First-principles data

RhAl2 (space group Fd-3m) by DFT-r2SCAN => volume 14.9 Å³ per atom
HfZrC2 (space group R-3m) by DFT-r2SCAN => formation energy -1.04 eV per atom
CdSnBr4 (space group C2/m) by r2SCAN+U, scaled to measurement => energy of Mn²⁺'s emission from r2SCAN+U 1.93 eV
Cu2ZnSiTe2Se2 (space group C2), neutral vacancy on the Cu sublattice, Cu-rich limit by DFT-r2SCAN => formation energy 0.04 eV
L10 silver antimony telluride(001) slab by RPBE => surface energy 0.02 J/m²
Y2CoGa8(113) slab (space group P4/mmm), spin-unpolarized by DFT-r2SCAN => work function 4.14 eV
SmBi3O6(211) slab (space group Ia-3) by DFT-r2SCAN => surface energy 0.52 J/m²
hexagonal close-packed thulium(10-11) slab by DFT-r2SCAN => work function 3.27 eV [experiment: Tm (P63/mmc): work function = 3.1 eV (polycrystal, experimental value quoted from Rare Earth Metals and Alloys)]
MgPdZn2 (space group I4/mmm) by DFT-r2SCAN => volume 14.8 Å³ per atom
lanthanum titanium oxynitride (space group I212121) by derived from HSE06, and from the study of doping limits (r2SCAN, against HSE06's band edges) => span between the two doping limits 0.04 eV
Ca2In2O5 (space group Pnma), (001) surface by DFT-r2SCAN (remark: with the H2O split) => adsorption energy of H2O on a metal or metalloid ion -2.20 eV, adsorption energy of CO on a metal or metalloid ion less that of H2O 1.84 eV
β-uranium disilicide (space group P6/mmm), spin-unpolarized by DFT-r2SCAN => volume 17.5 Å³ per atom [experiment: USi2 (P6/mmm): volume = 20.08 Å³/atom (diffraction)]
Pd13Ga5 (space group C2/m) by DFT-r2SCAN => density 10.89 g/cm³, energy above competing phases -3 meV/atom, cohesive energy 4.30 eV/atom, states at Fermi level 0.25 per eV per atom
CoAuSn2 (space group P-3m1) by r2SCAN+rVV10 => formation energy -0.06 eV per atom
Zr2SiAsTe2 (space group P-4m2) by DFT-r2SCAN => calculated band gap 0.00 eV
Hg2ZnTe3 (space group Cc), (33-1) surface by DFT-r2SCAN => surface energy 0.20 J/m²
Sr3AlSb3 (space group Cmce), (010) surface, slab: large by the study of adsorption in HSE06 (starting from r2SCAN+rVV10's structures) (remark: at this coverage) => adsorption energy of H by HSE06 -0.76 eV
Ba17MnCr12S36(110) slab (space group P1) by DFT-r2SCAN => surface energy 0.59 J/m²
CuAlTe2 (space group I-42d), (110) surface by HSE06, as a correction to r2SCAN+rVV10 => ionisation energy by HSE06 5.42 eV, electron affinity by HSE06 3.16 eV
CrB-type ZrNi by DFT-r2SCAN => density 7.53 g/cm³, energy above competing phases -69 meV/atom, cohesive energy 5.61 eV/atom, states at Fermi level 0.49 per eV per atom [experiment: cohesive energy = 5.88 eV per atom (B33 (CrB type))]
Ge7F16 (space group Cc), gap: HSE06 by the Bethe-Salpeter equation (on r2SCAN's bands) => binding energy of the lowest singlet exciton by the Bethe-Salpeter equation 1.267 eV, height of the first bright exciton above the lowest singlet 0.000 meV, separation of the lowest singlet from the first that isn't dark 0.000 meV, total oscillator strength of the first bright exciton 0.19 per nm³, best-polarised oscillator strength of the first bright exciton 0.6 per nm³, height of the lowest singlet exciton above the lowest triplet 1430.0 meV
NaAsS2(4-1-32) slab (space group R-3) by DFT-r2SCAN => surface energy 0.20 J/m²
AgAl3As2Te2 (space group C2) by r2SCAN+rVV10 => formation energy -0.42 eV per atom
K2Cu2ZrS4 (space group C2/m), neutral vacancy on the S sublattice by DFT-r2SCAN => change of the net moment by a vacancy 0.00 μB
K6MnF8 (space group Fm-3m) by r2SCAN+U (remark: the magnetic order is undecided) => net magnetic moment 0.33 μB per atom
HfSe5 (space group Cmcm) by r2SCAN+D4 => formation energy -0.75 eV per atom
Zr2Ni6Cu (space group C2/m), (13-1) surface, no spin by DFT-r2SCAN => work function 4.10 eV
Ti10Ge3As3 (space group P-62m) by DFT (LDA) => formation energy -0.88 eV per atom
Hf4Bi3Te (space group P-6m2) by r2SCAN+rVV10 => net magnetic moment 0.00 μB per atom
ReRu6Ga5 (space group Cmmm) by DFT-r2SCAN => density 11.59 g/cm³, energy above competing phases 24 meV/atom, cohesive energy 5.24 eV/atom, states at Fermi level 0.31 per eV per atom
Sr2ThO4 (space group Pbam) by DFT-PBEsol => net magnetic moment 0.00 μB per atom
LuIr2Si (space group I41/amd) by DFT-r2SCAN => formation energy -1.07 eV per atom